At the DFT (r2SCAN) level, MnCo2Zn3 (space group Cmmm, No. 65) (+1% biaxial strain in the (001) plane, other dimensions held) shows a density of states within about 0.2 eV of the Fermi level of 0.491 states/eV per atom, a spin polarisation near the Fermi level of -48.42 % and a largest spin moment on one atom of 3.493 μB.
At the SevenNet-l3i5 (machine-learned potential) level, BaAg2As2 (space group I4/mmm) (at 1 GPa) shows a volume of 23.8 Å³ per atom. In the lab, BaAg2As2 (I4/mmm) at ambient pressure shows a volume of 23.02 Å³/atom (295 K, diffraction).